DFT results

Crystal & Symmetry & measured & Functional & Result \\
\hline
Mg2RuIn & Imm2 & - & r2SCAN & unscreened plasma frequency 3.42 eV; rms band velocity at the Fermi level 5.96 ×10⁵ m/s; ρλ 25.4 ×10⁻¹⁶ Ω m²; plasma frequency along the direction where it is lowest 2.17 eV; ω$_{p}$,max 4.63 eV; ρ × λ (best axis) 14.4 ×10⁻¹⁶ Ω m² \\
Co$_{2}$AsP & P2$_{1}$/m & - & r2SCAN & unscreened plasma frequency 3.65 eV; rms band velocity at the Fermi level 4.54 ×10⁵ m/s; ρλ 17.6 ×10⁻¹⁶ Ω m²; plasma frequency along the direction where it is lowest 3.14 eV; ω$_{p}$,max 4.33 eV; ρ × λ (best axis) 12.7 ×10⁻¹⁶ Ω m² \\
Sr$_2$Eu(AsO$_4$)$_2$ & #166 & - & r2SCAN & unscreened plasma frequency 0.41 eV; rms band velocity at the Fermi level 1.54 ×10⁵ m/s; ρλ 894 ×10⁻¹⁶ Ω m²; plasma frequency along the direction where it is lowest 0.40 eV; ω$_{p}$,max 0.41 eV; ρ × λ (best axis) 866 ×10⁻¹⁶ Ω m² \\
ZnSrP$_{2}$ & Pnma & - & r2SCAN & unscreened plasma frequency 1.01 eV; rms band velocity at the Fermi level 3.53 ×10⁵ m/s; ρλ 257 ×10⁻¹⁶ Ω m²; plasma frequency along the direction where it is lowest 0.27 eV; ω$_{p}$,max 1.55 eV; ρ × λ (best axis) 137 ×10⁻¹⁶ Ω m² \\
CoNiCuO$_{4}$ & C2/m & - & r2SCAN+U & unscreened plasma frequency 1.70 eV; rms band velocity at the Fermi level 2.38 ×10⁵ m/s; ρλ 41.6 ×10⁻¹⁶ Ω m²; plasma frequency along the direction where it is lowest 1.30 eV; ω$_{p}$,max 1.90 eV; ρ × λ (best axis) 34.1 ×10⁻¹⁶ Ω m² \\
Ce$_{6}$O$_{5}$N & C2/m & - & r2SCAN & unscreened plasma frequency 3.30 eV; rms band velocity at the Fermi level 3.89 ×10⁵ m/s; ρλ 19.1 ×10⁻¹⁶ Ω m²; plasma frequency along the direction where it is lowest 2.98 eV; ω$_{p}$,max 3.78 eV; ρ × λ (best axis) 14.4 ×10⁻¹⁶ Ω m² \\
RhScLaSi$_{2}$ & I$\bar{4}$m2 & - & r2SCAN & unscreened plasma frequency 3.01 eV; rms band velocity at the Fermi level 3.47 ×10⁵ m/s; ρλ 20.5 ×10⁻¹⁶ Ω m²; plasma frequency along the direction where it is lowest 2.62 eV; ω$_{p}$,max 3.19 eV; ρ × λ (best axis) 19.4 ×10⁻¹⁶ Ω m² \\
SnCuPdY & F$\bar{4}$3m & - & r2SCAN & unscreened plasma frequency 4.62 eV; rms band velocity at the Fermi level 6.92 ×10⁵ m/s; ρλ 16.5 ×10⁻¹⁶ Ω m² \\
Rh$_{3}$BaB$_{2}$ & P6/mmm & - & r2SCAN & unscreened plasma frequency 3.69 eV; rms band velocity at the Fermi level 5.11 ×10⁵ m/s; ρλ 20.0 ×10⁻¹⁶ Ω m²; plasma frequency along the direction where it is lowest 3.21 eV; ω$_{p}$,max 4.49 eV; ρ × λ (best axis) 14.0 ×10⁻¹⁶ Ω m² \\
YNi$_{2}$B$_{2}$C (yttrium nickel borocarbide) & I4/mmm & plasma energy = 4.25 eV (reflectance and EELS) & r2SCAN & unscreened plasma frequency 4.72 eV; rms band velocity at the Fermi level 3.97 ×10⁵ m/s; ρλ 9.99 ×10⁻¹⁶ Ω m²; plasma frequency along the direction where it is lowest 4.31 eV; ω$_{p}$,max 4.92 eV; ρ × λ (best axis) 9.29 ×10⁻¹⁶ Ω m² \\
Ru$_{7}$V$_{3}$ & Immm & - & r2SCAN & unscreened plasma frequency 3.81 eV; rms band velocity at the Fermi level 3.03 ×10⁵ m/s; ρλ 11.6 ×10⁻¹⁶ Ω m²; plasma frequency along the direction where it is lowest 3.03 eV; ω$_{p}$,max 4.23 eV; ρ × λ (best axis) 8.76 ×10⁻¹⁶ Ω m² \\
Sn$_{3}$Au$_{4}$CuSr$_{2}$ & P$\bar{4}$m2 & - & r2SCAN & unscreened plasma frequency 4.51 eV; rms band velocity at the Fermi level 7.33 ×10⁵ m/s; ρλ 18.6 ×10⁻¹⁶ Ω m²; plasma frequency along the direction where it is lowest 3.53 eV; ω$_{p}$,max 4.93 eV; ρ × λ (best axis) 15.2 ×10⁻¹⁶ Ω m² \\
AlIr$_{2}$YB & Cmcm & - & r2SCAN & unscreened plasma frequency 3.45 eV; rms band velocity at the Fermi level 4.39 ×10⁵ m/s; ρλ 19.7 ×10⁻¹⁶ Ω m²; plasma frequency along the direction where it is lowest 2.65 eV; ω$_{p}$,max 3.80 eV; ρ × λ (best axis) 16.0 ×10⁻¹⁶ Ω m² \\
GaIrV & Cmcm & - & r2SCAN & unscreened plasma frequency 3.71 eV; rms band velocity at the Fermi level 3.83 ×10⁵ m/s; ρλ 14.9 ×10⁻¹⁶ Ω m²; plasma frequency along the direction where it is lowest 2.40 eV; ω$_{p}$,max 4.95 eV; ρ × λ (best axis) 7.93 ×10⁻¹⁶ Ω m² \\
Pd$_{3}$RhBa$_{2}$Sb$_{4}$ & P$\bar{4}$m2 & - & r2SCAN & unscreened plasma frequency 3.91 eV; rms band velocity at the Fermi level 4.96 ×10⁵ m/s; ρλ 17.4 ×10⁻¹⁶ Ω m²; plasma frequency along the direction where it is lowest 1.31 eV; ω$_{p}$,max 4.70 eV; ρ × λ (best axis) 12.2 ×10⁻¹⁶ Ω m² \\
CoFe$_{5}$ & P4/mmm & - & r2SCAN & unscreened plasma frequency 6.24 eV; rms band velocity at the Fermi level 5.66 ×10⁵ m/s; ρλ 9.11 ×10⁻¹⁶ Ω m²; plasma frequency along the direction where it is lowest 6.09 eV; ω$_{p}$,max 6.32 eV; ρ × λ (best axis) 8.25 ×10⁻¹⁶ Ω m² \\
Co$_{2}$Zr$_{2}$Si & C2/c & - & r2SCAN & unscreened plasma frequency 2.68 eV; rms band velocity at the Fermi level 2.11 ×10⁵ m/s; ρλ 16.0 ×10⁻¹⁶ Ω m²; plasma frequency along the direction where it is lowest 2.17 eV; ω$_{p}$,max 3.16 eV; ρ × λ (best axis) 11.7 ×10⁻¹⁶ Ω m² \\
SnRh$_{3}$ & I4/mmm & - & r2SCAN & unscreened plasma frequency 3.68 eV; rms band velocity at the Fermi level 3.07 ×10⁵ m/s; ρλ 13.7 ×10⁻¹⁶ Ω m²; plasma frequency along the direction where it is lowest 3.43 eV; ω$_{p}$,max 3.80 eV; ρ × λ (best axis) 12.1 ×10⁻¹⁶ Ω m² \\
Al$_{3}$MnV$_{12}$ & Pmmm & - & r2SCAN & unscreened plasma frequency 2.18 eV; rms band velocity at the Fermi level 1.76 ×10⁵ m/s; ρλ 20.4 ×10⁻¹⁶ Ω m²; plasma frequency along the direction where it is lowest 1.93 eV; ω$_{p}$,max 2.32 eV; ρ × λ (best axis) 18.0 ×10⁻¹⁶ Ω m² \\
Rb3Pb4F12 & Im-3 & - & r2SCAN & unscreened plasma frequency 1.92 eV; rms band velocity at the Fermi level 4.34 ×10⁵ m/s; ρλ 61.7 ×10⁻¹⁶ Ω m² \\
Cu$_{2}$Pd$_{4}$La & I4/mmm & - & r2SCAN & unscreened plasma frequency 3.92 eV; rms band velocity at the Fermi level 5.18 ×10⁵ m/s; ρλ 17.2 ×10⁻¹⁶ Ω m²; plasma frequency along the direction where it is lowest 3.74 eV; ω$_{p}$,max 4.27 eV; ρ × λ (best axis) 14.3 ×10⁻¹⁶ Ω m² \\
HfTi3Zn8 & P3m1 & - & r2SCAN & unscreened plasma frequency 3.41 eV; rms band velocity at the Fermi level 3.75 ×10⁵ m/s; ρλ 16.9 ×10⁻¹⁶ Ω m²; plasma frequency along the direction where it is lowest 3.18 eV; ω$_{p}$,max 3.82 eV; ρ × λ (best axis) 12.8 ×10⁻¹⁶ Ω m² \\
TlNi$_{2}$Y & Pmma & - & r2SCAN & unscreened plasma frequency 3.92 eV; rms band velocity at the Fermi level 3.85 ×10⁵ m/s; ρλ 13.9 ×10⁻¹⁶ Ω m²; plasma frequency along the direction where it is lowest 3.70 eV; ω$_{p}$,max 4.06 eV; ρ × λ (best axis) 12.0 ×10⁻¹⁶ Ω m² \\
GaIrTiMg & F$\bar{4}$3m & - & r2SCAN & unscreened plasma frequency 2.25 eV; rms band velocity at the Fermi level 3.03 ×10⁵ m/s; ρλ 30.8 ×10⁻¹⁶ Ω m² \\